DFT results

* Al2CS in R3m, (11-20) surface, 3.5 Å film: GGA-PBE ionization energy 4.89 eV
* Li2BiAsO6 in R3: GGA-PBE lattice constant a 5.248 Å, lattice constant c 14.51 Å
* Zr4Nb2CN5 in P2/m, close pair: AM05 density of states within about 0.4 eV of the Fermi level 0.345 states/eV per atom
* IrCoNiAl3 in P4mm, neutral iridium on the cobalt site, 24-atom cell: GGA-PBEsol density of states within about 0.4 eV of the Fermi level 0.390 states/eV per atom, spin polarisation near the Fermi level 5.70 %, net spin moment of the cell 1.267 μB, largest spin moment on one atom 0.460 μB
* disilver sulfide(100) surface in Cmcm, 6.9 Å film: SevenNet-0 (machine-learned potential) surface energy 0.23 J/m2
* Ti2VMoN2(100) surface in Imm2, 6.0 Å film: r²SCAN work function 3.59 eV
* rock-salt PbTe in Fm-3m: r²SCAN highest zone-centre vibration of the computed cell 71.15 cm⁻¹
* Si7C in P-43m, phosphorus incorporated on the carbon sublattice, 1 in 4: r²SCAN (remark: doubtful) density of states within about 0.4 eV of the Fermi level 0.110 states/eV per atom
* ordered Mg0.5Zn0.5Se in R-3m, gallium incorporated on the zinc sublattice, 1 in 7: SevenNet-l3i5 (machine-learned potential) substitution energy 0.18 eV
* rock-salt baria: MACE-MPA-0 (machine-learned potential) shear modulus (Hill average) 34.24 GPa, Young's modulus (Hill average) 87.15 GPa, elastic constant C11 113.8 GPa, elastic constant C12 38.85 GPa, elastic constant C44 32.24 GPa, Poisson's ratio (Hill average) 0.273; vs expt.: shear modulus = 36.7 GPa, C11 = 125.7 GPa (single crystal, 293 K, ultrasonic), C12 = 50 GPa (experimental value quoted from Madelung's handbook), C44 = 33.7 GPa (experimental value quoted from Madelung's handbook), Poisson's ratio = 0.297 (rock salt, 298 K, adiabatic, Hill average of single-crystal constants, ultrasonic pulse)
* monoclinic zinc tungsten oxide(001) surface, 7.5 Å film: GGA-PBE electron affinity 4.82 eV
* nevskite (BiSe) in P-3m1, neutral Se-on-Bi antisite (site 3 of 3), 36-atom cell: PBE+D3(BJ) (remark: doubtful) net spin moment of the cell 0.486 μB, largest spin moment on one atom 0.034 μB